Computed values

[HSE] In3Al2P4As (Imm2), (100) facet, film 8.1 angstroms in thickness: calculated band gap = 1.89 eV
[HSE] AgIBr2 (C2/m), (100) surface, 7.4 Å film: calculated band gap = 1.81 eV
[rev-vdW-DF2] Hf2ZrS3Se3 (P31m), nanosheet, 1-layer: calculated band gap = 0.82 eV
[PBEsol+D3(BJ)] Ag6SnSO8 (I4_1/amd): calculated band gap = 0.00 eV
[HSE] KBiSe2 (R3m): calculated band gap = 1.62 eV; vs measured: KBiSe2 (R-3m): band gap = 1.09 eV (powder, diffuse reflectance)
[HSE] CrRh5 (P-62m), (10-10) facet, film 12.0 angstroms in thickness: calculated band gap = 0.00 eV
[LDA] YPd2Sn, (110) film, about 7 Å thick: calculated band gap = 0.00 eV
[HSEsol] Sc2Ni6Si, (100)-cut slab, around 8 Å in thickness, indices relative to the ordered structure's axes, outermost Ni exchanged for Pt: calculated band gap = 0.00 eV
[r²SCAN] Ba3Pd2Cu2 (C2/m), (010) facet, film 10.9 angstroms in thickness: calculated band gap = 0.00 eV
[optPBE-vdW] In2Te3 (C2/m), sheet, 2 layers: calculated band gap = 0.69 eV; vs measured: bulk In2Te3 (high-temperature, sphalerite, F-43m): band gap = 1.04 eV (298 K)
[HSE06+D3] Pt2S3Se (P2/m), nanosheet, 1-layer: calculated band gap = 2.46 eV
[HSE] BaMgAuAg (R3m), (11-20) facet, film 7.1 angstroms in thickness: calculated band gap = 0.00 eV
[HSE] Sr2FeAuO6 (R-3), (11-20) surface, 11.2 Å film (remark: not the ground state; doubtful): calculated band gap = 0.62 eV
[HSE06+D3(BJ)] HfTiPt2Se8 (C2), nanosheet, 1-layer: calculated band gap = 1.40 eV
[rev-vdW-DF2] half-Heusler lithium zinc arsenide, (110) facet, film 4.2 angstroms in thickness: calculated band gap = 1.24 eV; vs measured: bulk LiZnAs (F-43m): band gap = 1.5 eV (direct)
[r²SCAN] GaAl4As5 (I-4m2), (100) facet, film 8.0 angstroms in thickness: calculated band gap = 1.48 eV